DFT results

HSE06+D3(BJ) gives a two-dimensional crystal of BSe (boron monoselenide) (R-3m) (1 layer) a calculated band gap of 3.9 eV.

HSE06 predicts that the (1 0 0) face of Cd4MnS4Se (I-4) (18.3 Å film) has a calculated band gap of 1.6 eV.

r²SCANh predicts that CsRbMgCrH6 (P3m1) has a calculated band gap of 1.6 eV.

HSE06 gives the (0 0 1) face of KTaO3 (potassium tantalum oxide) (C2/c) (10.5 Å film) a calculated band gap of 5.3 eV. In experiments on bulk KTaO3 (Pm-3m), the band gap is 3.6 eV (powder, diffuse reflectance absorption spectroscopy).

HISS gives the (100) surface of PtPdZn4 (C2/m) (16.2 Å film) a calculated band gap of 0.0 eV.

HISS predicts that the (100) surface of Pd8SbSe2 (C2/m) (7.0 Å film) has a calculated band gap of 0.0 eV.

HSE06 predicts that La6PS5 (C2/m) has a calculated band gap of 0.0 eV.

PBEsol predicts that the (010) surface of MgBeCd2Te4 (Cm) (8.8 Å film) has a calculated band gap of 1.9 eV.